DFT results

Crystal; Symmetry; Theory; Result; experiment
lithium zinc phosphide; F-43m, #216; HSE06 hybrid DFT; calculated bandgap energy 1.88 eV; band gap = 2.04 eV (optical measurement at room temperature)
NaCa7; Fm-3m; r2SCAN meta-GGA; net magnetization 0.00 μB per atom; -
Au5Ca6; Immm, #71; r2SCAN meta-GGA; "shear elastic modulus 18 GPa; modulus of elasticity 48 GPa"; -
HgZn2Te2Se; Cmc21; r2SCAN+rVV10; "crystallographic density Dx 6.53 g/cm3; formation energy with respect to competing phases 47 meV/atom; crystal binding energy relative to isolated atoms 2.41 eV per atom"; -
Ni2Sr3O5; Immm, #71; r2SCAN meta-GGA; V/N 13.5 Å3/atom; -
α-tin telluride; -; r2SCAN+rVV10; "shear elastic modulus 24 GPa; modulus of elasticity 60 GPa"; SnTe (Fm-3m): shear modulus = 19.7 GPa (ultrasonic pulse echo), Young's modulus = 51.2 GPa (ultrasonic pulse echo)
Hf3GeN; Cmcm, #63; r2SCAN meta-GGA; net magnetization 0.00 μB per atom; -
Bi2CoFeO6; R3; HSE06 hybrid DFT; formation energy -1.25 eV per atom; -